Computed values

- PbCd₂ZnSe₄ in #156, at 6 GPa: GGA-PBE cell parameter a 4.103 angstrom, unit-cell edge length c 14.81 angstrom, crystal density 6.253 g/cm3, mean NN distance 2.555 angstrom, smallest first-neighbour distance of zinc 2.434 angstrom, longest center-to-vertex distance in the Zn coordination polyhedron 2.452 angstrom
- YGaN₂ in #156: GGA-PBEsol CBM effective mass 0.14 m_e
- Ba₃MgNb₂O₉ in #164: r2SCAN meta-GGA (remark: without LO-TO splitting) ω_max(Γ) 786 cm^-1 [observed: highest zone-centre phonon = 789 cm⁻¹ (Raman spectroscopy)]
- TaSbSe₅ in #107: r2SCAN meta-GGA (remark: doubtful: it includes the strain energy of another functional's geometry) ΔHf 0.0 eV/atom